Calculated properties

| Formula | Symmetry | Case | Functional | Remark | Result | measured |
|---|---|---|---|---|---|---|
| layered perovskite Rb2MgF4 | - | - | HSE06 | - | calculated band gap Eg 8.6 eV | - |
| anhydrite (CaSO4) | Cmcm | +1.6% uniaxial strain along [100] | r2SCAN | - | maximum distance from S to its first-shell neighbors 1.481 Å; strain averaged over the two transverse directions -0.202 % | - |
| MgZr3As | Pm-3m | - | MS-PBEl | - | formation enthalpy -0.1 eV per atom | - |
| LaAuZn3 | I4mm | - | vdW-DF2 | - | average volume per atom 23 A^3/atom | - |
| Zr3N4 | Pnma | - | PET-MAD-S 1.6+D3(BJ) (machine-learned potential) | - | average volume per atom 12 A^3/atom | Zr3N4 (I-43d): volume = 10.94 Å³/atom (diffraction) |
| Mo2S3Te | P3m1 | - | rVV10 | - | minimum optical phonon frequency ω_min at the Γ point (imaginary modes negative) 26.91 cm^-1 | - |
| Sc2SSe2 | Immm | +1.5% (001) biaxial strain | PBEsol | - | average volume per atom 23 A^3/atom | - |
| K2ScSbTeS3 | Pm | - | HLE17 | doubtful | electron effective mass m* 0.58 m_e | - |
| CaCu3Si | I4mm | - | PET-OMat-S (machine-learned potential) | - | minimum optical phonon frequency ω_min at the Γ point (imaginary modes negative) 55.05 cm^-1 | - |
| Sr2SH2 | I4/mmm | - | DD-RSH-CAM | - | calculated direct gap Eg,dir 4.322 eV | - |
| SrMgS2O8 | R-3 | +3% (0001) biaxial strain, out-of-plane dimension fixed | HISS | - | calculated band gap Eg 8.9 eV | - |
| LaIr3B2 | P6/mmm | - | PET-OMat-S (machine-learned potential) | - | minimum optical phonon frequency ω_min at the Γ point (imaginary modes negative) 77.81 cm^-1 | - |
| NbVRu | Cm | - | AM05 | - | DOS within ~0.4 eV of EF 0.918 states/eV per atom | - |
| ZrS2 | Pbca | - | PBEsol | doubtful | εs 27 | ZrS2 (CdI2 type, P-3m1): static permittivity = 34.5 (in the basal plane, 298 K, infrared reflectance) |
| CCl2F2 | Fdd2 | - | LDA | doubtful: it relaxed to a cell whose proportions differ from the given one's by over 8% | average volume per atom 15 A^3/atom | - |
| Pt7Ni2 | P-31m | +0.8% biaxial strain in the (11-20) plane | HSE06 | - | calculated band gap Eg 0.0 eV | - |
| MoZr2C3 | P3m1 | - | PBEsol+DMFT | - | calculated band gap Eg 0.0 eV | - |
| OsInOCl4 | C2/m | - | r2SCAN+rVV10 | - | formation enthalpy -1.0 eV per atom | - |
| AgNi2Ga | P4/mmm | - | HSE06 | - | minimum optical phonon frequency ω_min at the Γ point (imaginary modes negative) 103.8 cm^-1 | - |
| Al2SSe2 | C2/m | - | PBEsol | doubtful | εs 27 | - |
| AgGeBi | P3m1 | on the lattice of AuGeBi | r2SCAN-L | - | DOS within ~0.2 eV of EF 0.418 states/eV per atom; average Fermi velocity 8.774 10⁵ m/s | - |
| SrCaAuBi | F-43m | - | MACE-MPA-0 (machine-learned potential) | - | formation enthalpy -0.8 eV per atom | - |
| Al5AsSb4 | Cm | - | PBEsol | - | electron effective mass m* 0.32 m_e | - |
| BaSrAgBi | F-43m | - | PBEsol | - | polycrystalline longitudinal sound velocity 2.954 km s⁻¹; speed of sound (shear waves, polycrystal) 1.690 km s⁻¹; θD from the mean sound velocity 173.9 K | - |
| In4GaAs5 | I-4 | - | r2SCAN | - | mass per unit volume 5.509 g/cm³; mean nearest-neighbour distance 2.552 Å; cell parameter a 9.511 Å; length of lattice vector c 6.021 Å; average nearest-neighbor distance at the 4-coordinate As site 2.608 Å | - |
| CoAgSn2 | P-3m1 | - | PBEsol | - | elastic stiffness coefficient c13 73.78 GPa; elastic stiffness coefficient c33 165.9 GPa; elastic stiffness coefficient c44 53.82 GPa; ħω_p (directional average) 5.529 eV; basal-plane Drude plasma energy ħω_p 6.410 eV; Drude plasma energy ħω_p along the c axis 3.087 eV | - |
| In2Ga3BP6 | Pmm2 | - | HSE06 | - | formation enthalpy -0.3 eV per atom | - |
| Ba2AlSi3 | Imm2 | - | PBEsol | - | average volume per atom 25 A^3/atom | - |
| K2AgTlI4 | P2/m | - | PBEsol | - | average volume per atom 38 A^3/atom | - |
| Li3NbSe3Te | R3m | - | r2SCAN | - | average volume per atom 32 A^3/atom | - |
| CdIn4Sb4S | R3m | - | r2SCAN | - | average volume per atom 33 A^3/atom | - |
| RhCuAl6 | Fm-3m | - | LDA | - | minimum optical phonon frequency ω_min at the Γ point (imaginary modes negative) 76.05 cm^-1 | - |